## monoclinic Sb2O5 (antimony pentoxide) (P2_1/c), at p = 5 GPa
HSE06@PBE results
theoretical lowest direct bandgap: 2.128 eV

## trigonal AuAg2 (P-3m1)
DFT-PBEsol results
electronic density of states at the Fermi level N(EF): 0.264 states/eV per atom
mean Fermi velocity ⟨vF⟩: 13.04 10⁵ m/s

## orthorhombic HfTaZr2Si4 (Pmmm)
RPBE results
remark: doubtful: it includes the strain energy of another functional's geometry
formation energy per atom: -0.42 eV atom⁻¹

## orthorhombic MnFe2Ni3 (Pmmm), -3.6% (100) biaxial strain, out-of-plane dimension fixed
DFT-PBEsol results
total magnetic moment per atom: 1.22 Bohr magnetons per atom

## trigonal ordered MoS1.75Se0.25 (P3m1), at p = 4 GPa
HSE06@PBE results
theoretical lowest direct bandgap: 2.035 eV

## BaPI (Cc), +1.6% biaxial strain in the (010) plane
PET-OMat-S (machine-learned potential) results
remark: without LO-TO splitting
ω_max(Γ): 172 cm⁻¹

## tetragonal HfNbO4 (P-4m2), -1% uniaxial strain parallel to [001]
PET-OMat-S (machine-learned potential) results
cell volume per atom: 11.0 Å³ per atom

## PbZrBr6, free-standing 2D crystal
HSE06@PBE results
ionization potential: 7.59 eV

## cubic Ba2BiTaO6 (Fm-3m), under uniaxial strain of +3% in the [111] direction, other dimensions fixed
DFT-r2SCAN results
electron band mass: 0.67 m₀

## ScBiAl2O6 (R3)
PET-OMat-S (machine-learned potential) results
remark: without LO-TO splitting
ω_max(Γ): 696 cm⁻¹

## half-Heusler titanium cobalt antimonide, -2.4% uniaxial strain parallel to [110]
PBE0 results
theoretical band gap: 2.04 eV

## ZrSnS4, free-standing 2D crystal
PET-OMat-S (machine-learned potential) results
formation energy per atom: -0.92 eV atom⁻¹

## Cr3Si-type Nb3Pt
LAK results
cell volume per atom: 18.2 Å³ per atom
observed: volume 17.13 Å³/atom (diffraction)

## orthorhombic OsSnO (Pmn2_1), ε_biax = -1.2% in the (001) plane
DFT-PBEsol results
unit-cell edge length a: 2.860 Å
b: 5.075 Å
c: 6.515 Å
theoretical density: 11.41 g/cc
average nearest-neighbor distance ⟨dNN⟩: 2.097 Å
shortest center-to-vertex distance in the O coordination polyhedron: 2.040 Å

## trigonal ordered W0.75Mo0.25S0.75Se1.25 (P3m1), ε_biax = -3.6% in the (0001) plane
vdW-DF-cx results
electron band mass: 0.46 m₀

## trigonal NbMo2S3Se3 (P3m1), ε_biax = +2.25% in the (0001) plane
GFN1-xTB (tight binding) results
remark: doubtful: it relaxed to a cell whose proportions differ from the given one's by over 8%
cell volume per atom: 18.6 Å³ per atom

## hexagonal Ba3ReH7 (P6_3/mmc), with the lattice vectors of Ca3ReH7
DFT-PBEsol results
average nearest-neighbor distance ⟨dNN⟩: 1.952 Å
average first-shell bond length around the Ba site: 2.484 Å

## AgIn (P3m1), -0.8% uniaxial strain along [0001]
DFT-r2SCAN results
remark: doubtful
mean density of states in a window of roughly ±0.2 eV centred on EF: 0.303 states/eV per atom

## Sb3GaSe4Te2, free-standing 2D crystal, +1.5% equibiaxial in-plane strain
DFT-PBE results
frequency of the lowest Γ-point optical mode (negative values denote imaginary frequencies): 23.25 cm⁻¹

## orthorhombic PbZn2Se3 (Immm)
DFT (LDA) results
formation energy per atom: -0.39 eV atom⁻¹

## tetragonal NaLaZr2O6 (P4/mmm), at p = 16 GPa
DFT-PBE results
remark: doubtful
directional harmonic mean hole mass ⟨1/mh*⟩⁻¹: 1.411 m₀

## monoclinic AlB7N8 (Cm), at p = 4 GPa
PBE+D3(BJ) results
electron band mass: 1.70 m₀

## orthorhombic PdNiSn2 (Pmn2_1)
DFT-PBE results
mean density of states in a window of roughly ±0.2 eV centred on EF: 0.264 states/eV per atom

## tetragonal Sb2S2Te (I4/mmm), at p = 8 GPa
DFT-PBEsol results
cell volume per atom: 22.1 Å³ per atom